Simulation summary

r²SCAN+U gives Ni2SiO4 (space group P63mc) a volume per atom of 10 Å^3/atom. As measured, Ni2SiO4 (Pnma) has a volume of 10.10 Å³/atom (298 K, diffraction).

r²SCAN+rVV10 predicts that monoclinic In2Hf2(Se2)(P2Se6)Se4 (space group C2/m) has a volume per atom of 26 Å^3/atom.

r2SCAN predicts that triclinic Sr4O2(SO4)S (space group P1) has a volume per atom of 18 Å^3/atom.

r²SCAN+rVV10 gives monoclinic LaCu3Sb2 (space group C2/m) a volume per atom of 20 Å^3/atom.

r2SCAN gives cubic NiGe2 (space group Fm-3m) (ISPIN = 1) a volume per atom of 15 Å^3/atom.

r2SCAN gives Gd3O4 (space group P-3m1) a volume per atom of 15 Å^3/atom.

r2SCAN predicts that monoclinic Y3N (space group C2/m) has a volume per atom of 25 Å^3/atom.

r2SCAN gives CaCdVO3Te (space group P21/m) a volume per atom of 20 Å^3/atom.